Calculated properties

aqueous-phase Si–N bond scission by F⁻/NH₄⁺ in the SiN_x model cluster SiF₃-NHSiH₃, explicit solvation by 3 extra waters, 1 molar etchant in preassociated form, associative channel by DLPNO-CCSD(T)/CBS//B3LYP-D4 plus ωB97M-V/SMD solvation (remark: this method missed its lab check; in ωB97M-V/SMD it lies below a neighboring minimum, so is no barrier from that side) → free energy of the second transition state (formation of the Si–O bond) relative to the isolated reactants at 25 °C 11.6 kJ mol⁻¹, relative Gibbs energy of TS4 (2 H transfers, 25 °C, separated reactants taken as zero) -16.6 kJ mol⁻¹
polar orthorhombic (Pca21) ZrO₂ with Zn on 6.25% of the cation sites and compensating vacancies on 3.12% of the O sites, fully relaxed (zero stress), one Zr₃₀Zn₂O₆₂ SQS realization, single ferroelectric domain, Voigt axes 1 ∥ long lattice vector and 3 ∥ P counted from fluorite by GGA-PBEsol (remark: not checked against measurements) → second-order elastic constant C44 63 GPa, second-order elastic constant C55 65 GPa, second-order elastic constant C66 84 GPa
Si0.5Ge0.5(100)-(2×1), with one Cl on each dimer atom versus amorphous SiO2 with 4.1 OH per nm², initial uptake of SiH4 with no inhibitor, 10 Pa precursor partial pressure by transition-state theory on ωB97M-V//r2SCAN+rVV10 (no better than guessing on published processes) (remark: r2SCAN+rVV10 missed its lab check on sticking probabilities; first steps on ideal surfaces, not a film's selectivity; one patch of a glass that a learned potential made; the limits are for a further step that takes 1 s or no time; the slab has a lower form; this approach missed its lab check on selectivity) → lower-bound Δlog₁₀(uptake rate) at 400 °C (Cl-terminated SiGe minus SiO₂) -5.0, lower-bound Δlog₁₀(uptake rate) at 500 °C (Cl-terminated SiGe minus SiO₂) -6.0, lower-bound Δlog₁₀(uptake rate) at 600 °C (Cl-terminated SiGe minus SiO₂) -6.8, upper limit of log10 uptake-rate selectivity for Cl-terminated SiGe over SiO₂ at 400 °C 1.9, upper limit of log10 uptake-rate selectivity for Cl-terminated SiGe over SiO₂ at 500 °C 1.8, upper limit of log10 uptake-rate selectivity for Cl-terminated SiGe over SiO₂ at 600 °C 1.7
InGaZnO₄ (amorphous, low density, 5.24 g/cm³), O atom (bonded to 2 In and 1 Zn; 2.89 Å from the defect) at interstitial H (charge -1; as H on metal; nearest metals Zn at 1.6 Å, Zn at 1.7 Å, Ga at 3.0 Å, In at 3.1 Å and Zn at 3.1 Å) by HSE06 on r2SCAN geometries (remark: such values missed their lab check; a learned potential made the glass; usually not the lowest form at this charge; includes a lasting rearrangement of the glass) → nuclear quadrupole coupling constant C_Q of ¹⁷O 5.42 MHz
non-crystalline In–Ga–Zn oxide with [In]:[Ga]:[Zn] = 3:1:2, O atom (bonded to 3 In and 1 Zn at 2.00 to 2.38 Å), quenched sample no. 3, free of defects by HSE06 on r2SCAN geometries (remark: such values missed their lab check; a learned potential made the glass) → nuclear quadrupole coupling constant C_Q of ¹⁷O -2.90 MHz
cubic calcium difluoride in Fm-3m, cubic fluorite, shear plane (111), shear direction [11-2], all other σ_ij = 0 by r²SCAN → small-strain shear modulus 50 GPa
transition state for the insertion reaction VOCl₃ + SiH₂ → VO(SiH₂Cl)Cl₂ in the gas phase, on the S = 0 spin surface by ωB97X-D3(BJ) → d(V–Cl) of the breaking bond 2.17 angstrom, bond order (Mayer) of the V–Cl bond undergoing cleavage 0.94, forming V–Si bond length 3.54 angstrom, Mayer bond index for the forming V-Si bond 0.06, forming Si–Cl bond length 2.54 angstrom, Mayer bond index for the forming Si-Cl bond 0.35
bare Cu(111) vs. a-HfO₂ (6.7 OH/nm²), initial uptake of (cyclopentadienyl)tris(dimethylamido)hafnium after the inhibitor butanethiol (100 Pa; a layer with a one-molecule gap in each cell wherever it stays), 10 Pa precursor partial pressure by transition-state theory on r2SCAN+rVV10 (no better than guessing on published processes) (remark: this method missed its lab check on sticking probabilities; first steps on ideal surfaces, not a film's selectivity; one patch of a glass that a learned potential made; this approach missed its lab check on selectivity; uptake on Cu(111) is rough; uptake on HfO2 is rough) → log10 of the Cu(111)/HfO₂ uptake rate ratio at 150 °C -30.2, log10 of the Cu(111)/HfO₂ uptake rate ratio at 250 °C -23.7
bare Ru(0001), reaction HfCp(NMe2)3 → Hf(C5H5)(NMe2)2* + NMe2* (HfCp(NMe2)3 = (cyclopentadienyl)tris(dimethylamido)hafnium) at a full inhibitor layer of benzaldehyde (bound by benzaldehyde → C7H5O* + ½ H2; 2.5 per nm²), 1.57 nm² cell, gas at 10 Pa by transition-state theory on optB88-vdW//r2SCAN+rVV10 (remark: not checked against measurements; no saddle was found; the inhibitors move aside, over an unknown barrier; the product can fall back, so it assumes a further step that takes 1 s; the products lie above the transition state; with estimated vibrations) → log10 of the site-normalized net reaction rate in s⁻¹ at 150 °C, with competing channels neglected -30.3, log10 of the site-normalized net reaction rate in s⁻¹ at 250 °C, with competing channels neglected -28.5, log10 of the site-normalized net reaction rate in s⁻¹ at 350 °C, with competing channels neglected -27.2
gaseous CH2(SiCl3)2, name: bis(trichlorosilyl)methane by B2GP-PLYP-D3(BJ)//ωB97X-D3(BJ) (remark: not checked against measurements) → vertical detachment energy (VDE) of the anion 2.88 eV
NH₂⁻ formation from ZnCl(NH₂) by gas-phase DEA with loss of neutral ZnCl by B2GP-PLYP-D3(BJ)//ωB97X-D3(BJ) (remark: not checked against measurements) → E_th (thermochemical, 0 K) 2.81 eV
the gas-phase reaction SiBr2 → SiBr + Br by a collision-limit estimate on ωB97M(2)//PBE0-D3(BJ) (remark: not checked against measurements) → common logarithm of an upper bound on the high-pressure-limit rate constant in s⁻¹ at 200 °C -24.2, common logarithm of an upper bound on the high-pressure-limit rate constant in s⁻¹ at 300 °C -17.2, common logarithm of an upper bound on the high-pressure-limit rate constant in s⁻¹ at 400 °C -12.3
cubic Ir₇Mg₄As₆ in Im-3m by r²SCAN → a-axis length 8.116 angstrom; vs experimental value: a = 8.082 Å (X-ray diffraction)
gas-phase reaction MoO2(iPr-amd)2 + H2 → MoO2H(iPr-amd) + HiPr-amd, iPr-amd: N,N'-diisopropylacetamidinato by r2SCAN-D4//PBE0-D3(BJ) (remark: not checked against measurements) → H_TS − ΣH(separated reactants) at 298 K, one step 119.2 kJ mol⁻¹
alpha-aluminum(III) oxide, vacancy–H defect pair (V_{Al}–Hᵢ), charge -1, spin 1/2, about C1 symmetry, nucleus: Al with 6 O at 1.75 to 2.08 Å, 1.94 Å from the atom with the most spin by DD-PBE0 on HSE06 geometries (remark: the isotropic part lacks core polarization) → isotropic ²⁷Al HFCC -15.3 MHz, axial part b of the aluminum-27 hyperfine interaction (A∥ = A_iso + 2b) 1.28 MHz
the gas-phase reaction Li(iPr-amd) → Li + iPr-amd, iPr-amd: N,N'-diisopropylacetamidinato by a collision-limit estimate on r2SCAN-D4//PBE0-D3(BJ) (remark: not checked against measurements) → common logarithm of an upper bound on the high-pressure-limit rate constant in s⁻¹ at 200 °C -21.5, common logarithm of an upper bound on the high-pressure-limit rate constant in s⁻¹ at 300 °C -14.8, common logarithm of an upper bound on the high-pressure-limit rate constant in s⁻¹ at 400 °C -10.1
free-standing ZrO₂ slab (parent phase: monoclinic P21/c, orientation: (110), cation layers: 7), pristine surface by one-shot HSE06 on r2SCAN+rVV10 orbitals and geometries (remark: not checked against measurements; the k-mesh can miss a band edge) → E_EA from the bulk CB edge on the high-vacuum-level side of the film 1.60 eV, bulk-referenced electron affinity (lower-vacuum-level side) 1.53 eV
alpha-AlF3 in R-3c, C on F's site by HSE (remark: the host's gap may be too narrow) → ε(0/−) − E_v 6.77 eV, E_c − ε(0/−) 3.76 eV, ε(−/2−) − E_v 9.23 eV, E_c − ε(−/2−) 1.31 eV, ε(2−/3−) − E_v 10.11 eV, E_c − ε(2−/3−) 0.43 eV
Ti(CH3CH(CH3)O)3 adsorbed on Al-terminated γ-TiAl(110) by optB88-vdW//rev-vdW-DF2 (remark: the same calculation in rev-vdW-DF2 missed its lab check) → formation energy (reference phases: Ti(s), CH₄(g), H₂O(g), H₂(g)) 0.05 eV
polar o-HfO₂ co-doped on the cation sublattice with Lu (12.5%) and Ta (12.5%), unstressed, disorder represented by a single Hf₂₄Lu₄Ta₄O₆₄ quasirandom cell by GGA-PBEsol (remark: not checked against measurements) → polycrystalline bulk modulus in the Hill approximation 210 GPa, G_H 108 GPa
a-SiO₂ with a free-OH surface coverage of 1.4 groups/nm², etch step (*O)SiF3 + HF(g) → *OH + SiF4(g) (HF breaking the last Si-O back bond, with a neighbouring group of the surface as the proton's relay; once the site has reacted with 2 HF), reaction site: Si, initial bonds to F: 1.56, 1.57 and 1.58 Å, to O: 1.59 Å, bond broken: 1.59 Å, cell area: 1.45 nm² by transition-state theory on HSE06-D3(BJ)//r2SCAN+rVV10 (remark: r2SCAN+rVV10 missed its lab check on barriers; a lower path may exist; one patch of a glass that a learned potential made; one site of one small amorphous model; the surface is metastable, as it has a lower form) → log base 10 of the number of barrier crossings per second per open site from the gas at 25 °C and 1 Torr -24.5, log base 10 of the number of barrier crossings per second per open site from the gas at 250 °C and 1 Torr -13.0, log base 10 of the number of barrier crossings per second per open site from the gas at 600 °C and 1 Torr -6.9, log10 of the forward rate constant (s⁻¹) at 25 °C, starting from the adsorbed reactant -20.9, log10 of the forward rate constant (s⁻¹) at 250 °C, starting from the adsorbed reactant -6.8, log10 of the forward rate constant (s⁻¹) at 600 °C, starting from the adsorbed reactant 0.7
cubic gold dialuminide in Fm-3m, vacancy on the Au sublattice (VAu) by GGA-PBEsol (remark: the same calculation in r2SCAN missed its lab check on diffusion in compounds) → E_f,eff (300 °C, stoichiometric composition) 1.95 eV
an isolated pair of neutral Br and Ba atoms, lowest electronic state found, head-on collision, by centre-of-mass energy by scalar-relativistic PBE0 (remark: not checked against measurements) → classical turning point at 1000 eV 0.690 angstrom, classical turning point at 3000 eV 0.485 angstrom
neutral Si atom interacting with a neutral Pd atom in vacuum, lowest state found, referenced to the free atoms by scalar-relativistic PBE0 (remark: not checked against measurements) → interatomic potential energy U(r) at r = 1.8 Å -1.677 eV, interatomic potential energy U(r) at r = 2 Å -2.819 eV